1. Mg3ZnGe2O8 (P-3m1): SCAN+rVV10 calculated band gap E_g 3.43 eV
2. alpha-MoTe2: vdW-DF-cx calculated direct band gap 0.997 eV [lab value: smallest direct gap 1.06 eV (roughly, as the A exciton's energy, at an unstated temperature, by spectroscopic ellipsometry, on exfoliated multilayer flakes)]